1. WC-type NbN in P-6m2, +2% uniaxial strain along [1-100]: PBE mean atomic volume 11.1 Å3/atom [experiment: unstrained NbN (P-6m2): volume 10.44 Å³/atom (diffraction)]
2. Cs3RbLi2In2Br12 in R3m: rev-vdW-DF2 calculated band gap 2.13 eV
3. Sn2Ge3SiN8 in Pm, No. 6, -1% biaxial strain in the (001) plane: PBE (remark: doubtful) hole effective mass m_h* harmonically averaged over directions 1.539 mₑ
4. tungsten ditelluride, two-dimensional (2D) nanosheet: PW91 calculated band gap 1.21 eV
5. antiperovskite La3InN in Pm-3m: PBE electronic DOS in a window of about ±0.2 eV centered on the Fermi energy 0.503 states/eV per atom
6. Au3Cu3In2 in Amm2, No. 38: PBE (remark: doubtful: it includes the strain energy of another functional's geometry) formation energy 0.00 eV per atom
7. arsenopyrite-type cobalt diantimonide, +2.4% uniaxial strain along [100]: PBEsol electronic DOS in a window of about ±0.4 eV centered on the Fermi energy 0.293 states/eV per atom, strain energy E_s 5.644 meV per atom, tension-positive uniaxial stress 4.066 GPa
8. Sc4TiN4P in Cm, No. 8, -4.5% biaxial strain in the (100) plane, other dimensions held: LDA electronic DOS in a window of about ±0.2 eV centered on the Fermi energy 0.202 states/eV per atom